Computed values

formula  symmetry  case  theory  remark  valence band maximum below the vacuum level [eV]  lab value
InN  F-43m  (110) surface, 8.8 Å film  r2SCAN+D3(BJ)  -  5.4  -
orthorhombic Ga2S2Se  Imm2  (100) face, 7.5 Å thick film  LDA  -  6.1  -
tetradymite-type Sb2SeTe2  R-3m  sheet, 3 layers  HSEsol  -  4.9  -
zinc blende CdSe  F-43m  (110) face, 8.8 Å thick film  GGA-PBEsol  -  5.8  CdSe (phase not stated): ionisation energy = 6.62 eV (single crystal, (110) face, 1x1 surface)
wurtzite ZnS  P6_3mc  (10-10) face, 13.1 Å thick film  r²SCAN  -  6.2  ZnS (phase not stated): ionisation energy = 7.5 eV
orthorhombic CsCNS  Pnma  (100) face, 7.9 Å thick film  GGA-PBEsol  -  5.5  -
matlockite-type BaFI  P4/nmm  (100) face, 13.8 Å thick film  GGA-PBEsol  -  5.2  -
SnO2  -  (110) surface slab, ≈7 Å thick, Sn → Hf substitution at the outermost Sn sites  TPSS  -  6.1  -
4H-SiC  P6_3mc  (10-10) face, d_slab = 10.7 Å, hydrogen termination  BLYP  -  4.9  -
tetragonal GeS2  P4_2/nmc  2D form, 1L nanosheet  LDA  -  5.4  -
Ga2SeS  -  sheet  PBE+D3  doubtful  5.9  -
monoclinic ZnGeN2  P2_1/c  (010) face, 6.4 Å thick film  GGA-PBEsol  -  5.9  -
monoclinic ordered Al0.5Ga0.5Cl3  C2  2D form, 2-layer slab  PBE+D4  -  7.9  -
Cu2O  Pn-3m  (111) surface, 9.8 Å film  GGA-PBE  -  4.9  ionisation energy = 5.54 eV (cuprite, simple cubic, (111) face, 300 K, photoemission with 6 eV laser light)
rhombohedral ordered SnS0.5Se0.5  R-3m  (11-20) face, 4.1 Å thick film  GGA-PBE  -  4.9  -
rhombohedral CsBrF6  R-3  (11-20) face, 8.0 Å thick film  GGA-PBE  -  8.3  -
tetragonal PbSnO2  P4/nmm  2D form, 4-layer slab  r2SCAN+rVV10  -  3.4  -
trigonal Si3H  P-3m1  2D form, 1L nanosheet  WC  -  4.6  -
CsKO  F-43m  (110) surface, 4.7 Å film  PBE+D3(BJ)  -  2.2  -
corundum-type In2O3  R-3c  (0001) surface, 4.8 Å film  GGA-PBEsol  -  5.6  In2O3 (Ia-3): ionisation energy = 8.15 eV
trigonal Sr2PH  P3m1  (11-20) face, 6.6 Å thick film  GGA-PBE  -  3.2  -
rhombohedral ordered AlTe0.5Se0.5  R3m  2D form, 3-layer slab  HSE06@PBE  doubtful  5.3  -
tetragonal Pb3SeTe2  I4/mmm  (110) face, 9.5 Å thick film  AM05  -  4.4  -
monoclinic ordered Sr0.25Ca0.75O  C2/m  (010) face, 5.2 Å thick film  GGA-PBEsol  -  3.2  -
MnBi2Se2Te2  R3m  sheet, 1 layer  vdW-DF  doubtful  4.6  -
orthorhombic ordered Ga0.5Al0.5P  Pmc2_1  (010) face, 13.3 Å thick film  revPBE+D3(BJ)  -  5.4  -
Sb2Se3  Pnma  sheet, 1 layer  PBE+D3(BJ)  -  5.2  Sb2Se3 (orthorhombic, Pbnm setting, Pnma): ionisation energy = 5.13 eV ((100) face, XPS valence band edge and secondary electron cut-off)
orthorhombic Sb2S2BrI  Pmn2_1  2D form, 1L nanosheet  LDA  -  5.9  -
Al3PN2  Cmc21  (110) surface, 5.0 Å film  HSE06  -  6.4  -
Sr2NF  -  (11-20) surface slab, ≈8-Å-thick layer, film plane {110} in the underlying cubic frame, outermost F exchanged for Br  GGA-PBE  -  2.8  -
Hg4S2SeTe  Cm  (010) surface, 10.8 Å film  LDA  -  5.3  -
beta-Si3N4  -  (0001) face, 5.8 Å thick film  HSE06@PBE  -  7.0  -